Calculated properties

| Crystal | Space group | experiment | Method | Remark | B0 [GPa] |
|---|---|---|---|---|---|
| Ca(OH)₂ | P3̄m1 | bulk modulus = 31.6 GPa (single crystal, Brillouin scattering) | r2SCAN+D4, Reuss's bound, as under hydrostatic pressure | - | 37 |
| L12 Zr₃Al | - | - | optB86b-vdW | - | 104 |
| Mn3O4 | I41/amd | bulk modulus = 137.4 GPa | r2SCANh | - | 148 |
| α-WB | I41/amd | bulk modulus = 381 GPa (powder, radial X-ray diffraction in a diamond anvil cell to 36 GPa) | LAK | - | 350 |
| galaxite (MnAl₂O₄) | - | bulk modulus = 200 GPa (single crystal, Brillouin scattering) | BLYP | - | 172 |
| gray As | R3̄m | bulk modulus = 59 GPa | r2SCAN+D3 | - | 44 |
| tetragonal TiBe₁₂ | - | bulk modulus = 134 GPa (298 K, adiabatic) | r2SCAN+rVV10 | - | 129 |
| triclinic CuWO4 | P-1 | bulk modulus = 139 GPa | PBE, Reuss's bound, as under hydrostatic pressure | - | 36 |
| orthorhombic CsPbBr3 | Pnma | bulk modulus = 15.5 GPa | DFT-PBE | - | 17 |
| fluorite-type AuGa₂ | - | - | vdW-DF3-opt2 | - | 71 |
| eitelite Na₂Mg(CO₃)₂ | - | bulk modulus = 71.1 GPa (single crystal, synchrotron single-crystal XRD in a diamond-anvil cell to 13.7 GPa) | vdW-DF2 | - | 69 |
| V2GeC | P63/mmc | bulk modulus = 165 GPa (MAX phase) | DFT (LDA) | - | 211 |
| alpha-BiB₃O₆ | - | bulk modulus = 38 GPa (high-pressure powder XRD) | AM05 | it relaxed far from the starting structure | 47 |
| cubic Laves phase LaAl2 | Fd-3m | bulk modulus = 69 GPa | PBEsol, Reuss's bound at 300 K, on the crystal relaxed again in that | - | 68 |
| Nb2AlC MAX phase | P63/mmc | bulk modulus = 208 GPa (powder, synchrotron X-ray diffraction in diamond-anvil cell) | PBE+D3 | - | 188 |
| spinel ZnGa₂O₄ | - | bulk modulus = 233 GPa (spinel) | r2SCAN, Reuss's bound at 300 K | - | 190 |
| RbTi2(PO4)3 | R-3c | bulk modulus = 104 GPa (R-3c, single crystal, high-pressure single-crystal XRD) | DFT-HSE06 | - | 132 |
| 3R-CuCrO₂ | - | bulk modulus = 156 GPa (3-layer polytype, powder, synchrotron XRD in diamond anvil cell) | HSE06, Reuss's bound, as under hydrostatic pressure | - | 162 |
| InVO4 | Cmcm | bulk modulus = 69 GPa (CrVO4-type) | r2SCAN0, Reuss's bound, as under hydrostatic pressure | - | 89 |
| Cr₃Si | Pm3̄n | - | DFT-r2SCAN | - | 148 |
| wurtzite BeO | P6₃mc | bulk modulus = 224.4 GPa | DFT (LDA) | - | 232 |
| BeAlSiO4(OH) | P21/c | bulk modulus = 159 GPa (euclase, single crystal, isothermal, pressure derivative assumed 4, static compression) | AM05 | - | 146 |
| BaB6 | Pm-3m | - | r2SCAN+D3 | - | 153 |
| LiGdF4 | I41/a | bulk modulus = 76 GPa (Birch-Murnaghan fit) | r2SCAN0 | - | 87 |